First-principles data

| Crystal | Symmetry | System | Theory | Remark | Result | experimental value |
|---|---|---|---|---|---|---|
| Cu2GeSe3 (copper germanium selenide) | Cc, no. 9 | (010)-oriented surface, 11.9 Å film | MACE-MPA-0+D3(BJ) (machine-learned potential) | - | surface energy γ 0.64 J/m2 | - |
| Mg2Pb | P-3m1 | - | r2SCAN meta-GGA | - | density of states within about 0.4 eV of the Fermi energy 0.358 states/eV per atom | - |
| willemite-II silicon nitride | - | Li_i^{0}, 28-atom cell | DFT (PBE) | - | computed largest spacing between adjacent energy levels near the Fermi level 3.628 eV; computed energy gap between occupied and unoccupied states 0.000 eV | undoped Si3N4 (amorphous): band gap 5.0 eV (stoichiometric) |
| GaInScN3 | P3m1, no. 156 | Si_Ga, 1 in 4 | SevenNet-0 (machine-learned potential) | - | substitutional energy -0.28 eV | - |
| Au3Ga2Ba | P-3m1, no. 164 | - | DFT-LDA | doubtful: the cell and its end members may not have kept one structure | alloy formation enthalpy from the P6/mmm parent compounds BaGa5 and BaAu5 -221.1 meV atom⁻¹ | - |
| ordered Cd0.25Mg0.75Se0.25Te0.25S0.5 | Pmm2, no. 25 | - | DFT (PBEsol) | - | crystal density 3.592 g/cm3; mean NN distance 2.529 Å; a 4.226 Å; unit-cell edge length b 8.457 Å; c 5.898 Å; mean bond length at the Te site for 4-fold coordination 2.742 Å | - |
| cubic diamond (carbon) | - | - | PBE0@PBE | - | computed band gap E_g 5.89 eV | band gap 5.4 eV (diamond, 0 K) |
| pyrophanite (manganese(II) titanate) | - | - | DFT (PBEsol) | - | a 5.078 Å; c 14.09 Å | a = 5.136, c = 14.279 Å (ilmenite, ceramic, 300 K, hexagonal setting, powder XRD) |